Simulation summary

- Ba3CaO4 [R-3c]: TASK calculated difference between the minimum direct gap and the fundamental gap with the TASK functional 0.00 eV
- LuCuO2 [R-3m]: r2SCANh static dielectric constant 9.9
- KSbS2 [C2/c]: HSE06, on the structure from r2SCAN+rVV10, of the electrons alone, at long wavelengths birefringence Δn calculated with HSE06 0.692, HSE06 refractive index 2.266
- mercury ferrite [Fd-3m]: r2SCAN+U maximum local moment m_max 4.01 μ_B, μ_0M_s 0.00 T, min(E_non-FM) − E_FM -29 meV per magnetic atom
- NiHfBr6 [P-31c]: r2SCAN+U maximum local moment m_max 1.64 μ_B, μ_0M_s 0.00 T, min(E_non-FM) − E_FM -1 meV per magnetic atom
- Mg2VBr6 [C2/m]: r2SCAN+U+rVV10 magnetic moment per atom 0.00 μ_B/atom
- Tl2PbZrSe4 [C2/c]: r2SCAN+rVV10 mean atomic volume 28.2 Å3/atom [expt.: volume = 27.93 Å³/atom (296 K, diffraction)]
- Ti4O5 [P4/n], double counting: following, bands: r2scan, kelvin: 600, wavelength: 5000: r2SCAN+DMFT at 600 K with no U on the anions, paramagnetic, from the conductivity under 0.5 eV DMFT plasma frequency from the optical conductivity below 0.5 eV 3.60 eV
- Zn2HfO4 [C2/m]: r2SCAN0, of the electrons alone, at long wavelengths refractive index anisotropy (Δn) 0.075, index of refraction (n) 1.861
- (10-1) Cu2MnTe3 surface [P21/m]: r²SCAN work function 5.02 eV
- LuMoO4 [P2/c]: r2SCAN0 calculated minimum direct band gap 2.89 eV, density ρ 8.05 g/cc, energy relative to competing phases -30 meV atom⁻¹
- NdMn2Si2 [I4/mmm]: r²SCAN mean atomic volume 17.8 Å3/atom [expt.: volume = 16.73 Å³/atom (diffraction)]
- AgZn2GaSe4 [I-4]: r2SCANh magnetic moment per atom 0.00 μ_B/atom
- Ta2BS [P63/mmc]: r²SCAN elastic shear modulus 130 GPa, modulus of elasticity 320 GPa
- diamond cubic Si [Fd-3m]: r²SCAN electronic dielectric permittivity ε_el (r2SCAN meta-GGA) 11.71 [expt.: electronic permittivity = 12 (diamond)]
- Mn2Pt5Zn [P4/mmm]: r²SCAN maximum local moment m_max 4.13 μ_B, μ_0M_s 0.91 T, magnitude of the spin polarization at the Fermi level 5 %, min(E_non-FM) − E_FM 23 meV per magnetic atom